WS₂ in P6₃/mmc, atomically thin sheet, 2L by LDA (VWN) → computed smallest direct gap 1.869 eV; vs measured: bulk WS2 (P63/mmc): smallest direct gap = 1.97 eV (spectroscopic ellipsometry)
Sb₂Te₃ in R3̄m, atomically thin sheet, 3L by HSE06 → computed smallest direct gap 0.439 eV
TaNbP₂(010) in Pc, 14.1 Å slab by PBE (remark: doubtful: the gap is so narrow that the bands may be crossed or inverted) → computed smallest direct gap 0.128 eV
Ga₂AlN₃ in Immm by LAK → computed smallest direct gap 2.424 eV; vs measured: Ga2AlN3 (alloy, P63mc): band gap = 4.09 eV (film, photoluminescence peak)
Ga2TeSe in R3m, sheet, 3 layers by HSE06@PBE → computed smallest direct gap 1.242 eV; vs measured: GaTe0.5Se0.5 (alloy, monoclinic, C2/m): band gap = 1.8 eV (nanostructure, photoluminescence)
TiGeO₄(010) in Cmmm, 12.9 Å slab by PBEsol → computed smallest direct gap 1.366 eV
ThCr2Si2-type BaRu₂As₂(101), 3.9 Å slab by LDA (remark: doubtful: the gap is so narrow that the bands may be crossed or inverted) → computed smallest direct gap 0.090 eV
beta-GaS in P6₃/mmc, atomically thin sheet, 2L by r2SCAN+D4 → computed smallest direct gap 2.646 eV; vs measured: bulk GaS (P63/mmc): smallest direct gap = 2.8 eV (298 K, approximate one-photon absorption edge)
Cu₂InAlO₄(101̄0) in P3̄m1, 5.3 Å slab by r2SCAN → computed smallest direct gap 1.532 eV
AlBN₂, thin film exposing the (112̄0) face, slab thickness ca. 9 Å, Miller indices {110} referred to the underlying cubic lattice by HSE06@PBE → computed smallest direct gap 3.831 eV
MgCd₂Te₃(010) in Imm2, 6.9 Å slab by PBEsol → computed smallest direct gap 1.799 eV
CdP2 in Pna21, (010) surface, 8.2 Å film by PBE → computed smallest direct gap 0.889 eV; vs measured: bulk CdP2 (P43212): band gap = 2.02 eV (single crystal, 293 K)
HfZrTi₂O₈ in I4̄m2 by HSE06 → computed smallest direct gap 5.032 eV
MgZnO2 in Pmmn, (010) surface, 6.4 Å film by PBEsol → computed smallest direct gap 2.272 eV; vs measured: MgZnO2 (alloy, P63mc): band gap = 4.5 eV (film)
Cd₅HgS₆(010) in Cm, 18.9 Å slab by LDA → computed smallest direct gap 1.092 eV
GaB₂As₃ in Cmc2₁ by HSEsol → computed smallest direct gap 1.996 eV